DFT results

Sc2Mn2O7 (Fd-3m, no. 227), point defect Cd_Sc, 1 in every 8 substituted by r2SCAN+rVV10 -> calculated width of the largest electronic gap close to E_F 1.936 eV, calculated E_LUMO − E_HOMO 0.000 eV
KNa2Ag3P2 (R-3m), Ni substituting for Ag, 1 in 12 by DD-RSH-CAM -> calculated width of the largest electronic gap close to E_F 1.204 eV, calculated E_LUMO − E_HOMO 1.204 eV, cell spin magnetic moment 1 Bohr magnetons, maximum local spin moment 1.027 Bohr magnetons
tetragonal BaTiO3 (P4mm, no. 99), point defect Sc_Ti, 1 in every 8 substituted by hybrid DFT (HSE06) -> calculated width of the largest electronic gap close to E_F 3.508 eV, calculated E_LUMO − E_HOMO 0.000 eV; vs measured: undoped BaTiO3 (P4mm): band gap 3.2 eV
In2Sn3S7 (P21/m, no. 11) by DFT (LDA) -> calculated width of the largest electronic gap close to E_F 0.499 eV, calculated E_LUMO − E_HOMO 0.499 eV
Cd6SSe4Te (Cm, no. 8) by hybrid DFT (HSE06) -> calculated width of the largest electronic gap close to E_F 1.296 eV, calculated E_LUMO − E_HOMO 1.296 eV
HgZn2SSe2 (P3m1, no. 156), point defect Li_Hg, 1 in every 4 substituted by AM05 (remark: doubtful: the moment doesn't fit the electron count, so bands are partly filled on this k-mesh) -> calculated width of the largest electronic gap close to E_F 0.586 eV, calculated E_LUMO − E_HOMO 0.000 eV
ScNiF5 (C2/c, no. 15), point defect F_i^{0}, periodic cell with 28 atoms by hybrid DFT (HSE06) (remark: not the ground state; doubtful) -> calculated width of the largest electronic gap close to E_F 3.576 eV
tetragonal SrTiO3 (I4/mcm, no. 140), point defect Sb_Ti, 1 in every 8 substituted by DFT (PBEsol) -> calculated width of the largest electronic gap close to E_F 2.213 eV, calculated E_LUMO − E_HOMO 0.000 eV; vs measured: undoped SrTiO3 (perovskite, I4/mcm): band gap 3.26 eV (single crystal, 3 K, optical absorption)
Sr4HfO6 (R-3c, no. 167), point defect V_Sr^{0} (6-fold site), periodic cell with 44 atoms by hybrid DFT (HSE06) -> calculated width of the largest electronic gap close to E_F 4.809 eV, cell spin magnetic moment 2 Bohr magnetons, maximum local spin moment 0.312 Bohr magnetons
InGa4Al3N8 (P3m1) by sX-LDA -> calculated width of the largest electronic gap close to E_F 1.843 eV, calculated E_LUMO − E_HOMO 1.843 eV
ScAg2GaS4 (I-4), neutral Ag vacancy (site 1 of 2), 32-atom cell by optPBE-vdW -> calculated width of the largest electronic gap close to E_F 1.849 eV, calculated E_LUMO − E_HOMO 0.000 eV
InAlPAs (I212121), Se substituting for As, 1 in 10 by hybrid DFT (HSE06) -> calculated width of the largest electronic gap close to E_F 1.954 eV, calculated E_LUMO − E_HOMO 0.000 eV
Sr3Ga2As4 (C2/c, no. 15), point defect V_As^{0} (site 2 of 2), periodic cell with 36 atoms by DD-RSH-CAM (remark: doubtful: the moment doesn't fit the electron count, so bands are partly filled on this k-mesh) -> calculated width of the largest electronic gap close to E_F 0.487 eV, calculated E_LUMO − E_HOMO 0.000 eV, cell spin magnetic moment 0.750 Bohr magnetons, maximum local spin moment 0.092 Bohr magnetons
ilmenite-type MgGeO3 (R-3, no. 148) by hybrid DFT (HSE06) -> calculated width of the largest electronic gap close to E_F 5.938 eV, calculated E_LUMO − E_HOMO 5.938 eV; vs measured: MgGeO3 (Pbca): optical gap 5.68 eV (polycrystal, 295 K, diffuse reflectance)
Lu2V2SeO7 (P1), close pair by hybrid DFT (HSE06) -> calculated width of the largest electronic gap close to E_F 2.535 eV, calculated E_LUMO − E_HOMO 2.535 eV, cell spin magnetic moment 2 Bohr magnetons, maximum local spin moment 0.781 Bohr magnetons, pair binding energy (negative = bound) -2.585 eV
Be2SnSiAs4 (I-4) by hybrid DFT (HSE06) -> calculated width of the largest electronic gap close to E_F 1.314 eV, calculated E_LUMO − E_HOMO 1.314 eV
Co3C2Se2O10 (C2/m), Ir substituting for Co (site 1 of 2), 1 in 6 by hybrid DFT (HSE06) -> calculated width of the largest electronic gap close to E_F 1.820 eV, calculated E_LUMO − E_HOMO 0.557 eV, cell spin magnetic moment 14 Bohr magnetons, maximum local spin moment 2.715 Bohr magnetons
Ga2Te5, nanosheet by hybrid DFT (HSE06) -> calculated width of the largest electronic gap close to E_F 1.470 eV, calculated E_LUMO − E_HOMO 1.470 eV
SnSSe (R3m), neutral S vacancy (site 2 of 2), 24-atom cell by r2SCAN+D3(BJ) -> calculated width of the largest electronic gap close to E_F 0.598 eV, calculated E_LUMO − E_HOMO 0.598 eV; vs measured: SnSSe (alloy, P-3m1): band gap 1.59 eV (nanostructure, diffuse reflectance)
CsKAgSb (Ama2), neutral K vacancy, 32-atom cell by hybrid DFT (HSE06) -> calculated width of the largest electronic gap close to E_F 1.501 eV, calculated E_LUMO − E_HOMO 0.000 eV, maximum local spin moment 0.140 Bohr magnetons
O1-NiO2 (P-3m1), Cd substituting for Ni, 11.1% Cd by MS1 -> calculated width of the largest electronic gap close to E_F 0.464 eV, calculated E_LUMO − E_HOMO 0.464 eV
Ag3AuSe2 (R32) by hybrid DFT (HSE06) -> calculated width of the largest electronic gap close to E_F 0.623 eV, calculated E_LUMO − E_HOMO 0.623 eV; vs measured: Ag3AuSe2 (I4132): band gap 0.9 eV (powder, diffuse reflectance)
HCuTlSeO5 (P21/m), Al substituting for Tl, 1 in 4 by BEEF-vdW (remark: not the ground state) -> calculated width of the largest electronic gap close to E_F 0.703 eV, calculated E_LUMO − E_HOMO 0.162 eV
MgP2 (Cmce), Sn substituting for P (4-fold site), 1 in 24 by hybrid DFT (HSE06) -> calculated width of the largest electronic gap close to E_F 0.363 eV, calculated E_LUMO − E_HOMO 0.000 eV